Simulation summary

At the DFT (r2SCAN) level, CuZnF6 (R-3) shows an atomic volume of 12 Å^3/atom.
At the r²SCAN+rVV10 level, PbCaNa₂Br₆ (R3) shows an atomic volume of 31 Å^3/atom.
As measured, GaF3 (R-3c) has a volume of 11.77 Å³/atom (293 K, diffraction). At the DFT (r2SCAN) level, GaF₃ (Fd3̄m) shows an atomic volume of 16 Å^3/atom.
At the DFT (r2SCAN) level, ZnAuNbTa (Cmm2) shows an atomic volume of 17 Å^3/atom.
At the DFT (r2SCAN) level, Ca₃Na₆P₄S₁₆ (R3m) shows an atomic volume of 22 Å^3/atom.
According to DFT (r2SCAN), Cu₂ZrLa (P4/mmm) has an atomic volume of 20 Å^3/atom.
According to r²SCAN+rVV10, MnCs₂P₂Se₆ (P2₁/c) has an atomic volume of 30 Å^3/atom.
At the r²SCAN+rVV10 level, C₂₈H₃₄Cl₄Cu₂N₄O₂ (P1) shows an atomic volume of 10 Å^3/atom.
When CaMgSi2O6 (C2/c) is measured, the volume is 10.96 Å³/atom (297 K, diffraction). According to DFT (r2SCAN), CaMgSi2O6 (C2/c) has an atomic volume of 12 Å^3/atom.
At the DFT (r2SCAN) level, Ru₂Sc₃ (I4/mmm) shows an atomic volume of 18 Å^3/atom.
In the lab, C4H16Cl2CuN4O8 (P-1) shows a volume of 9.48 Å³/atom (293 K, diffraction). At the r²SCAN+rVV10 level, C4H16Cl2CuN4O8 (P-1) shows an atomic volume of 9 Å^3/atom.
At the DFT (r2SCAN) level, TaPd2Au6 (C2/m) shows an atomic volume of 17 Å^3/atom.
At the DFT (r2SCAN) level, Ga₃Zn₈Ca₃ (Immm) shows an atomic volume of 18 Å^3/atom.
At the DFT (r2SCAN) level, Ca2Ni3As4 (P4mm) shows an atomic volume of 18 Å^3/atom.
At the r²SCAN+rVV10 level, RbLiGe (C2/m) shows an atomic volume of 35 Å^3/atom.
At the r²SCAN+U level, NpCaRbCl₆ (P3̄1c) shows an atomic volume of 35 Å^3/atom.